Calculated properties

At the DFT-PBEsol level, Cd2VO4 (C2/m, #12) shows a GH of 35.44 GPa, an E_Hill of 97.24 GPa, a max. Γ phonon freq. (computed cell) of 659.2 1/cm, a largest single-site spin moment (m_max) of 0.819 μB, a Voigt-Reuss-Hill Poisson ratio ν_VRH of 0.372 and an isotropic aggregate VP of 5.299 km/s. At the DFT-r2SCAN level, beta-MoGe2 (I4/mmm) (+4.5% shear strain between [001] and [100]) shows a lowest zone-center optical phonon frequency (negative if imaginary) of 174.6 1/cm. According to r²SCAN+D3(BJ), TiS2 (P63mc) (+2.4% biaxial strain in the (0001) plane) (remark: without LO-TO splitting) has a highest-frequency Γ mode without LO–TO splitting of 379 1/cm. According to PET-OMat-S (machine-learned potential), HfZr2NbN4 (Pmm2, #25) has a bulk modulus K of 251 GPa. According to DFT-PBEsol, LaCoAl6 (P4/mmm) has a DOS within ~0.2 eV of EF of 0.416 states/eV per atom, a GH of 54.99 GPa, an E_Hill of 137.4 GPa, a single-crystal elastic constant C11 of 159.4 GPa, a single-crystal elastic constant C12 of 54.82 GPa and a single-crystal elastic constant C13 of 58.20 GPa. At the vdW-DF-C09 level, Ir2CuAl4 (R-3m, #166) shows a theoretical band gap Eg of 0.0 eV. In the lab, Mg0.75Cd0.25Te (alloy, F-43m) shows a band gap of 2.8 eV (film). At the DFT-HSE06 level, ordered Mg0.75Cd0.25Te (P-43m, #215) shows a theoretical band gap Eg of 2.7 eV. At the MACE-MPA-0+D3(BJ) (machine-learned potential) level, rhombohedral gadolinium oxyfluoride (remark: without LO-TO splitting) shows a highest-frequency Γ mode without LO–TO splitting of 449 1/cm.